Calculated properties

Formula, Symmetry, System, Method, Result, experimental value
ordered Ge0.25Si0.75, P-4m2, uniaxial strain ε = +2.4% along [100], r2SCANh, calculated minimum vertical band gap 0.947 eV, -
BaLaNO, R3m, (10-10) in-plane biaxial strain of +0.5%, ωB97X, calculated minimum vertical band gap 6.690 eV, -
Cd2S3Se3Zn4, P3m1, "under biaxial strain of +1% in the (10-10) plane, other dimensions fixed", HSE06 hybrid DFT, calculated minimum vertical band gap 1.638 eV; elastic strain energy 2.081 meV atom⁻¹; mean biaxial stress (tension positive) 1.397 GPa, -
ordered Sn0.25Si0.75, R-3m, (0001) in-plane biaxial strain of -1.5%, SCAN+rVV10, calculated minimum vertical band gap 0.746 eV, -
Al2S4Sr, I422, -, QSGW, calculated minimum vertical band gap 6.099 eV, -
wurtzite InP, -, (11-20) in-plane biaxial strain of -2.4%, r2SCAN meta-GGA, calculated minimum vertical band gap 1.229 eV, "InP (P63mc): band gap = 1.42 eV (nanostructure, 300 K, photoluminescence)"
ordered CdS0.25Se0.75, Pm, "under biaxial strain of +1.6% in the (001) plane, other dimensions fixed", evGW0@r2SCAN, calculated minimum vertical band gap 1.381 eV, -
ordered Mg0.8Cd0.2S, I-4m2, -, HSE06 hybrid DFT, calculated minimum vertical band gap 3.767 eV, -
BAl2P2Sb, P3m1, -, SCAN, calculated minimum vertical band gap 1.687 eV, -
TeZn, F-43m, uniaxial strain ε = +1.5% along [111], DFT (PBEsol), calculated minimum vertical band gap 1.154 eV, unstrained TeZn (F-43m): band gap = 2.2 eV (approximate)
CsRbSe, P4/nmm, -, HSE06 hybrid DFT, calculated minimum vertical band gap 2.663 eV, -
scheelite-type LuO4V, I41/a, (110) in-plane biaxial strain of -2.4%, TPSSh, calculated minimum vertical band gap 3.435 eV, unstrained LuO4V (I41/amd): band gap = 3.76 eV (optical absorption)
Ca3O6Sc2, I4/mmm, -, DD-RSH-CAM, calculated minimum vertical band gap 5.996 eV, -
CdO3Ti, Cmc21, keeping the ZnTiO3 lattice, SCAN+rVV10, calculated minimum vertical band gap 2.701 eV, "unstrained CdO3Ti (Pnma): band gap = 2.8 eV (powder, diffuse reflectance)"
AuLaSe2, Pnnm, (010) in-plane biaxial strain of -4.5%, MN15, calculated minimum vertical band gap 3.467 eV, -
La2N4W, Fddd, -, evGW@r2SCAN, calculated minimum vertical band gap 2.808 eV, -
ordered MgS0.5Te0.5, I-42d, -, HSE06 hybrid DFT, calculated minimum vertical band gap 3.350 eV, -
CuHg2AlTe4, I-4, -, evGW@r2SCAN, calculated minimum vertical band gap 0.721 eV, -
ordered Ba0.5Sr0.5AlGaO4, P-3, "under biaxial strain of +1% in the (0001) plane, other dimensions fixed", DD-RSH-CAM, calculated minimum vertical band gap 7.381 eV, -
ordered MgSe0.5Te0.5, R3m, -, HSE06 hybrid DFT, calculated minimum vertical band gap 2.599 eV, -
Bi2BrO4Y, P4/mmm, -, DFT-LDA, calculated minimum vertical band gap 1.506 eV, -
InBN2, P-4m2, +1.5% biaxial strain in the (110) plane, TPSSh, calculated minimum vertical band gap 1.276 eV, -
NaCuSe, Cmcm, at 2 GPa, HSE06 hybrid DFT, calculated minimum vertical band gap 3.105 eV, -
LaLiSTe, R-3m, (10-10) in-plane biaxial strain of +0.75%, DFT (PBEsol), calculated minimum vertical band gap 2.394 eV, -